## PbTi₃O₇ (space group P2₁/m)
r²SCAN results
a-axis length: 6.611 angstrom
unit cell dimension b: 3.814 angstrom
c-axis length: 10.77 angstrom
crystallographic density D_x: 5.718 g/cm³
average nearest-neighbor distance: 1.913 angstrom
conventional unit cell angle β: 98.19 deg
lab value: density = 5790 kg/m³ (monoclinic)

## Zr₆CoSi₂ (space group P31m)
r²SCAN results
a-axis length: 7.526 angstrom
c-axis length: 3.522 angstrom

## Sc4RhPd2Ga (space group R-3m), In substituting for Ga, 1 in 4
r²SCAN results
a-axis length: 4.671 angstrom
c-axis length: 22.90 angstrom
average nearest-neighbor distance at the 14-coordinate dopant site: 3.087 angstrom
atomic volume change ΔΩ/Ω_0: 1.208 %

## ScOCl (space group Pmmn)
HSE06+D3 results
a-axis length: 3.463 angstrom
unit cell dimension b: 3.952 angstrom
c-axis length: 8.306 angstrom
crystallographic density D_x: 2.817 g/cm³
average nearest-neighbor distance: 2.218 angstrom
average spacing between neighboring layers: 8.306 angstrom
lab value: a = 3.466 Å (single crystal, 295 K, single-crystal X-ray diffraction, on the paper's own axes)

## CuHgSeBr (space group Pmma), silver substitutional on mercury (AgHg) (site 2 of 2), 1 out of 8
r²SCAN results
a-axis length: 10.52 angstrom
unit cell dimension b: 4.148 angstrom
c-axis length: 9.594 angstrom
average nearest-neighbor distance at the 2-coordinate dopant site: 2.525 angstrom
atomic volume change ΔΩ/Ω_0: 0.038 %

## InAl₃N₄ (space group Pm), carbon substitutional on nitrogen (CN) (site 4 of 4), x_C = 25%
r²SCAN results
a-axis length: 5.351 angstrom
unit cell dimension b: 3.128 angstrom
c-axis length: 5.695 angstrom
average nearest-neighbor distance at the 4-coordinate dopant site: 2.046 angstrom
atomic volume change ΔΩ/Ω_0: 2.841 %

## Sc₂ZnVO₆ (space group P1)
r²SCAN results
a-axis length: 5.157 angstrom
unit cell dimension b: 5.196 angstrom
c-axis length: 5.539 angstrom

## Sn3GeSi6 (space group R3m), Al substituting for Sn (site 2 of 3), 1 in 12
r²SCAN results
a-axis length: 4.079 angstrom
c-axis length: 50.54 angstrom
average nearest-neighbor distance at the 4-coordinate dopant site: 2.447 angstrom
atomic volume change ΔΩ/Ω_0: -1.028 %

## AuInTe₂ (space group Pbcn)
r²SCAN+D3(BJ) results
a-axis length: 6.299 angstrom
unit cell dimension b: 13.03 angstrom
c-axis length: 6.241 angstrom

## Nb₃Fe₇CoAl (space group P3m1)
r²SCAN results
remark: not the ground state
a-axis length: 4.850 angstrom
c-axis length: 7.861 angstrom

## CaAgZnSi2 (space group I-4m2)
r²SCAN results
a-axis length: 4.186 angstrom
c-axis length: 10.50 angstrom

## MgZrRhNi (space group F-43m)
r²SCAN results
a-axis length: 6.305 angstrom